Calculated properties

Within DFT-HSE06, orthorhombic Au3 Pd7 Zn2 [Fmmm, #69] is found to have a DOS within ~0.4 eV of EF of 0.372 states/eV per atom.
monoclinic Cu2 S5 Sb2 [C2/m, #12] was studied in r²SCAN+D3(BJ)-ATM+SOC, where its average volume per atom equals 21.7 Å3/atom.
Within DFT-PBEsol, orthorhombic Co2 Si1 Zn1 [Cmmm, #65] (remark: doubtful: it relaxed to a cell whose proportions differ from the given one's by over 8%) is found to have a C33 of 222.7 GPa, a C44 of 137.9 GPa, a Poisson's ratio νH in the Hill approximation of 0.306, a speed of sound (longitudinal, polycrystalline) of 6.362 km s⁻¹, a speed of sound (shear waves, polycrystal) of 3.365 km s⁻¹ and a θD from the mean sound velocity of 506.8 K.
Within DFT-r2SCAN, orthorhombic Co1 Ni1 Si1 [Pnma, #62] is found to have a unit cell dimension a of 4.924 Å, a cell length b of 3.650 Å and a unit cell dimension c of 6.988 Å. Measurements on it find a = 4.964 Å (powder, Guinier X-ray diffraction, on the paper's own axes).
Pd substituting for Si in Fe2Si [P-3m1] (1 in 12) was studied in DFT-PBEsol, where its substitution energy equals 2.49 eV.
Within DFT-PBEsol, antimony incorporated on the phosphorus sublattice (Sb_P) in monoclinic P1 S1 Se2 Y4 [P2/m, #10] (1 of 4 replaced) is found to have a substitution energy of 1.83 eV.
Within DFT-r2SCAN, the (100) surface of LaNiCuSi2 [I-4m2] (6.1 Å film) is found to have a DOS within ~0.2 eV of EF of 0.656 states/eV per atom.
Within DFT-PBEsol, orthorhombic Bi1 Cs2 K2 O12 Ta3 [Fmmm, #69] is found to have an average volume per atom of 13.7 Å3/atom.
Sr substituting for Y (15-fold site) in Y5As3 [P63/mcm] (1 in 20) was studied in DFT-r2SCAN, where its unit cell dimension a equals 8.523 Å, its unit cell dimension c equals 6.170 Å, its average nearest-neighbor distance at the 15-coordinate dopant site equals 3.531 Å and its relative change in volume per atom equals 1.324 %.
Within DFT-PBEsol, sulfur incorporated on the nitrogen sublattice (S_N) (site 5 of 5) in trigonal C1 N5 V2 W4 [P3m1, #156] (20% S doping) is found to have a DOS within ~0.4 eV of EF of 0.360 states/eV per atom.
Within OFR2, a neutral missing platinum atom (V_Pt) in tetragonal Pt1 Ru1 W2 [I4/mmm, #139] (32-atom simulation cell) is found to have a DOS within ~0.4 eV of EF of 0.585 states/eV per atom.
tetragonal F2 H1 Tl1 (100) [I4/mcm, #140] (14.6 Å slab) was studied in vdW-DF3-opt2, where its computed minimum direct energy gap equals 3.766 eV.
Nickel incorporated on the manganese sublattice (Ni_Mn) in orthorhombic Mg3 Mn1 O4 [Cmmm, #65] (1 of 8 replaced) was studied in DFT-r2SCAN, where its net spin magnetization integrated over the cell equals 3 Bohr magnetons and its maximum atom-resolved spin moment equals 4.345 Bohr magnetons.
Within DFT-r2SCAN, a neutral C vacancy in Ta3V2CN4 [P-6m2] (40-atom cell) is found to have a DOS within ~0.4 eV of EF of 0.342 states/eV per atom.
Within OFR2, LaAg2Zn [R-3m] (remark: doubtful: it includes the strain energy of another functional's geometry) is found to have an E_form of -0.23 eV/atom.
Within DFT-r2SCAN, monoclinic As2 Au4 Ba1 (100) [C2/m, #12] (12.0 Å slab) is found to have a vacuum work function of 3.94 eV.
Within DFT-r2SCAN, iron incorporated on the tin sublattice (Fe_Sn) in tetragonal N4 Si1 Sn1 Zn2 [I-4, #82] (1 of 5 replaced) is found to have a unit cell dimension a of 4.556 Å, a unit cell dimension c of 8.920 Å, an average nearest-neighbor distance at the 4-coordinate dopant site of 1.922 Å and a relative change in volume per atom of -1.578 %.
Within DFT-PBEsol, a neutral zirconium self-interstitial (Zr_i) in tetragonal Au1 Zn1 Zr2 [I4/mmm, #139] (32-atom supercell, elemental reference states) is found to have a defect formation energy of 2.62 eV.
Within r²SCAN+rVV10, phosphorus incorporated on the nitrogen sublattice (P_N) (site 2 of 4) in monoclinic N2 Sc1 Y1 [P2/m, #10] (1 of 12 replaced) is found to have a substitution energy of 2.57 eV.
Within HISS, monoclinic As1 Ru1 Se1 (010) [P2_1/c, #14] (9.1 Å slab) is found to have a CBM depth below vacuum of 4.43 eV.
Within HISS, a neutral missing aluminum atom (V_Al) (14-fold site) in orthorhombic Al3 Co2 Ni2 Pt1 [Cmmm, #65] (32-atom simulation cell) is found to have a DOS within ~0.4 eV of EF of 0.315 states/eV per atom.
Within WC, orthorhombic Br1 N3 Pb1 [Pnma, #62] is found to have an average electron effective mass of 0.64 m_e.
tetragonal Ga1 Ni7 P2 (100) [I4/mmm, #139] (7.2 Å slab) was studied in r²SCAN+rVV10, where its surface energy equals 2.14 J/m^2.
Within TM, a neutral Ti vacancy (next to 3 N) in Ti5Al2CN2 [R-3m] (40-atom cell) is found to have a DOS within ~0.4 eV of EF of 0.435 states/eV per atom.